First-principles data

Q: What does MEAM (force field) give for wurtzite aluminium nitride (pressure: 1.5 GPa)?
A: The volume is 10.4 Å³ per atom.
In the lab, AlN (P63mc) at ambient pressure shows a volume of 10.43 Å³/atom (diffraction).

Q: What does LDA give for defect chalcopyrite CdGa2S4 [I-4]?
A: The volume is 21.3 Å³ per atom.
As measured, it has a volume of 22.37 Å³/atom (diffraction).

Q: What does PET-OMat-S (machine-learned potential) give for Be2 Ca1 P2 [P-3m1]?
A: The volume is 16.1 Å³ per atom.

Task: estimate the PBEsol result for Al1 As2 B1 [P-4m2] (uniaxially strained by +0.5% along [100]).
Answer: volume 18.1 Å³ per atom

Q: What does PBEsol give for delafossite copper indium oxide (pressure: 3 GPa)?
A: The volume is 13.2 Å³ per atom.
When CuInO2 (R-3m) at ambient pressure is measured, the volume is 13.60 Å³/atom (diffraction).

Task: estimate the PBE result for NaAg2 [Fd-3m] (+1.5% biaxial strain in the (001) plane).
Answer: volume 22.1 Å³ per atom
When unstrained NaAg2 (Fd-3m) is measured, the volume is 20.72 Å³/atom (diffraction).

Task: estimate the PET-OMAD-S (machine-learned potential) result for half-Heusler titanium nickel stannide.
Answer: volume 16.9 Å³ per atom
When it is measured, the volume is 17.47 Å³/atom (diffraction).

Q: What does vdW-DF-cx give for C1 Hf1 N2 Ti2 [I4/mmm]?
A: The volume is 10.5 Å³ per atom.

Task: estimate the PBEsol result for As2 O1 Si2 [Cmc2₁].
Answer: volume 19.8 Å³ per atom

Q: What does vdW-DF-cx give for rocksalt barium monosulfide [Fm-3m]?
A: The volume is 32.3 Å³ per atom.
Experiment gives it a volume of 32.58 Å³/atom (diffraction).

Task: estimate the BLYP result for Pt1 Rh1 [P4/mmm].
Answer: volume 15.8 Å³ per atom

Task: estimate the LDA result for CsCl-type ruthenium monoaluminide (pressure: 12 GPa).
Answer: volume 12.4 Å³ per atom
In the lab, RuAl (Pm-3m) at ambient pressure shows a volume of 13.39 Å³/atom (diffraction).

Q: What does PET-MAD-S 1.6 (machine-learned potential) give for B4As3N [P-43m]?
A: The volume is 11.5 Å³ per atom.

Q: What does PBE give for Au2 Bi1 Sn1 [P-6m2]?
A: The volume is 25.5 Å³ per atom.

Task: estimate the LDA result for niobium monophosphide (NbP) [I4₁md] (pressure: 12 GPa).
Answer: volume 14.5 Å³ per atom

Task: estimate the LDA result for B2 MgAu [Pm-3m].
Answer: volume 16.6 Å³ per atom
As measured, MgAu (Pm-3m) has a volume of 17.31 Å³/atom (diffraction).

Q: What does PET-MAD-S 1.6 (machine-learned potential) give for rock-salt ZnS [Fm-3m]?
A: The volume is 16.2 Å³ per atom.
Experiment gives ZnS (8-layer polytype, P63mc) a volume of 19.71 Å³/atom (diffraction).

Q: What does r2SCAN give for Nb [Im-3m] (at 5 GPa)?
A: The volume is 17.5 Å³ per atom.
Measurements on Nb (Im-3m) at ambient pressure find a volume of 18.56 Å³/atom (diffraction).

Task: estimate the LDA result for Tc [Fm-3m].
Answer: volume 13.9 Å³ per atom
In experiments on Tc (P63/mmc), the volume is 14.30 Å³/atom (diffraction).

Q: What does PBEsol give for B27-titanium monoboride?
A: The volume is 10.4 Å³ per atom.
Experimentally, it has a volume of 10.67 Å³/atom (diffraction).

Q: What does PBEsol give for alpha-aluminium (under biaxial strain of -0.8% in the (111) plane)?
A: The volume is 16.0 Å³ per atom.
When unstrained Al (Fm-3m) is measured, the volume is 16.60 Å³/atom (diffraction).

Task: estimate the PET-OMAD-S (machine-learned potential) result for B1 C2 Sc2 [I4/mmm].
Answer: volume 11.5 Å³ per atom

Task: estimate the SevenNet-l3i5 (machine-learned potential) result for N2 Nb1 V1 [P-6m2].
Answer: volume 10.0 Å³ per atom

Task: estimate the PET-MAD-S 1.6+D3(BJ) (machine-learned potential) result for rocksalt strontium monoxide (under biaxial strain of -1% in the (111) plane).
Answer: volume 16.8 Å³ per atom
Experimentally, unstrained SrO (Fm-3m) has a volume of 17.19 Å³/atom (298 K, diffraction).